DFT results

In_Au (5-fold site) in Sr2Au3AgGa4 (C222, #21) (1 out of 9) was studied in DFT-r2SCAN, where its substitution energy equals 0.73 eV. Within DFT (LDA), a BaAgGa3(100) slab (I4mm, #107) (t_film = 9.0 Å) (remark: doubtful: it includes the strain energy of another functional's geometry) is found to have a surface energy of 0.91 J/m². A slab model of the (010) surface of Sr3Al2Ge2 (~7 Å thick, outermost Al replaced by Sn) was studied in DFT-PBEsol, where its work function equals 3.34 eV. a La5NiTe2(100) slab (Pbam, #55) (t_film = 12.1 Å) was studied in HISS, where its density of states within about 0.2 eV of the Fermi level equals 0.957 states/eV per atom. Si substituting for Pt in PtMn (P4/mmm) (1 in 16) was studied in DFT-PBEsol (remark: doubtful: the run may have ended in a false, metastable or unconverged electronic or spin state), where its density of states within about 0.4 eV of the Fermi level equals 0.540 states/eV per atom and its largest spin moment on one atom equals 3.467 μB. Within r²SCAN+D3(BJ), In substituting for Ga in GaAl3N2P2 (P3m1) (1 in 4) is found to have a computed gap between filled and empty levels of 0.000 eV. a Ti3Co2Al3(10-10) slab (P-62m, #189) (t_film = 11.6 Å) was studied in WC, where its density of states within about 0.2 eV of the Fermi level equals 0.792 states/eV per atom. Cd_Pd (site 1 of 5) in Pd12CuIn3 (P4/mmm, #123) (1 out of 24) was studied in DFT-HSE06, where its density of states within about 0.4 eV of the Fermi level equals 0.443 states/eV per atom. a Fe4ZnGa(110) slab (C2/m, #12) (t_film = 3.5 Å) was studied in BEEF-vdW (remark: doubtful: it includes the strain energy of another functional's geometry), where its surface energy equals 2.29 J/m². Cd2SeTe (Pmm2, #25) was studied in MS0, where its computed widest gap near the Fermi level equals 0.778 eV and its computed gap between filled and empty levels equals 0.778 eV. S_Cu^{0} in Tl2Cu2ZrS4 (C2/m, #12) (calculated in a cell of 27 atoms) was studied in DFT (LDA) (remark: doubtful), where its net spin moment of the cell equals 0.000 μB and its largest spin moment on one atom equals 0.000 μB. a NiWO4(010) slab (P2_1/c, #14) (t_film = 4.7 Å) was studied in DFT-PBEsol, where its computed band gap equals 0.75 eV. In the lab, NiWO4 (P2/c) shows an optical gap of 3.0 eV (from a Tauc plot that assumes an indirect gap, at room temperature, by optical absorption, on a platelet of compacted powder).